compound; symmetry; system; experimental value; method; remark; result
CdCo2P2; I4/mmm, no. 139; -; -; r2SCAN meta-GGA; without LO-TO splitting; highest optical phonon frequency at Γ 457 cm-1
TaZr2TiN4; Pmm2; -; -; PET-OMat-S (machine-learned potential); -; E_f -1.57 eV/atom
ordered BaHf0.5Ti0.5RhAs2; C222, no. 21; -; -; PET-OMAD-S (machine-learned potential); -; "Hill shear modulus 26.08 GPa; aggregate Young's modulus Y (VRH) 69.38 GPa; VRH Poisson's ratio 0.330; polycrystalline P-wave velocity 3.683 km/s; polycrystalline shear wave velocity 1.854 km/s; elastic-constant Debye temperature TD 220.8 K"
Li2Be2PAs; P-6m2; -; -; r2SCAN meta-GGA; -; theoretical lowest direct bandgap 2.217 eV
Mg2Pd3Sb; P-3m1, no. 164; +2.4% biaxial strain in the (0001) plane; -; OFR2; -; average volume per atom 16.8 Å³ per atom
CaY2Pt2Au; I4mm, no. 107; -; -; r2SCAN meta-GGA; -; "DOS within ~0.4 eV of EF 0.530 states/eV per atom; highest Γ-point phonon frequency of the simulation cell 207.6 cm-1; E_mix (ref. CaY2Au3 and CaY2Pt3, both P4/mmm) 4.159 meV/atom"
MgCuTe2; Amm2, no. 38; on the lattice of MgAgTe2; -; r2SCAN meta-GGA; -; "DOS within ~0.2 eV of EF 0.484 states/eV per atom; mean Fermi speed 4.575 10⁵ m/s; intraband plasma frequency ωp (isotropic average) 3.438 eV; (ρλ)_avg over directions 22.67 10⁻¹⁶ Ω m²"
Ba2ScBiO6; R-3, no. 148; +1% biaxial strain in the (0001) plane; -; mBEEF; -; "ΔE vs. the undeformed cell 2.138 meV/atom; average of the two in-plane principal stresses (tension taken as positive) 2.529 GPa"
SrPt5; P6/mmm; -; volume 18.35 Å³/atom (diffraction); HSE12; -; average volume per atom 18.5 Å³ per atom
ordered Rb0.5K0.5O; C2/c, no. 15; +0.75% uniaxial strain along [001]; -; B1WC; -; theoretical lowest direct bandgap 3.685 eV
ordered Cd0.8Hg0.2S; I-4, no. 82; -; -; r2SCAN meta-GGA; -; average volume per atom 25.5 Å³ per atom
RuCoGaGe; F-43m; -; -; r2SCAN meta-GGA; -; "λ 0.175; 300 K electron mean free path 11.51 nm"
CuPS4; P-1, no. 2; -; -; AK13; doubtful; average electron effective mass 1.78 m_0
La3CuSnSe7; P63, no. 173; +2.4% biaxial strain in the (0001) plane, other dimensions held; -; mBEEF; -; theoretical band gap Eg 1.73 eV
Zr4W; I4/m; -; -; EAM (force field); -; "elastic stiffness coefficient c11 164.2 GPa; elastic stiffness coefficient c12 52.67 GPa; elastic stiffness coefficient c13 112.2 GPa; elastic stiffness coefficient c33 178.4 GPa; elastic stiffness coefficient c44 75.76 GPa"
W4Cu; I4/m, no. 87; -; -; DFT-LDA; doubtful: the average over energy may be far from the value at the Fermi level itself, and can even change the other way; DOS within ~0.2 eV of EF 0.726 states/eV per atom
ScMoSnN; P63mc, no. 186; -; -; MACE-MPA-0 (machine-learned potential); -; "elastic stiffness coefficient c44 63.06 GPa; VRH Poisson's ratio 0.295; polycrystalline P-wave velocity 5.246 km/s; polycrystalline shear wave velocity 2.828 km/s; elastic-constant Debye temperature TD 374.8 K"
LaInGa; P3m1, no. 156; -; -; GGA-PBEsol; -; E_f -0.59 eV/atom
Sr2CaSnTe4; P2/m, no. 10; -; -; PET-OMat-S (machine-learned potential); -; average volume per atom 35.6 Å³ per atom
ordered Cd0.25Zn0.75S0.75Se0.25; R3m, no. 160; +1.5% shear strain between [0001] and [11-20]; -; HSE06 hybrid DFT; -; "average nearest-neighbour interatomic distance 2.388 Å; shortest Se–neighbor distance in the first coordination shell 2.443 Å; maximum distance from Se to its first-shell neighbors 2.469 Å"
ZrSn2S4Se2; P3m1, no. 156; +3% uniaxial strain along [11-20], other dimensions held; -; DD-RSH-CAM; -; theoretical lowest direct bandgap 2.124 eV
FeAs2O; Pmc21, no. 26; -; -; SOGGA; doubtful: the gap is so narrow that the bands may be crossed or inverted; theoretical band gap Eg 0.03 eV
Nb2Mo3; C2/m, no. 12; -; -; HSE06 hybrid DFT; -; theoretical band gap Eg 0.00 eV
Ca3La3Al2GaSi3; C2; -; -; GGA-PBEsol; -; "DOS within ~0.4 eV of EF 0.599 states/eV per atom; Hill shear modulus 33.84 GPa; aggregate Young's modulus Y (VRH) 84.35 GPa; highest Γ-point phonon frequency of the simulation cell 338.4 cm-1; E_mix (ref. CaLaGaSi and CaLaAlSi, both Amm2) 0.875 meV/atom; VRH Poisson's ratio 0.246"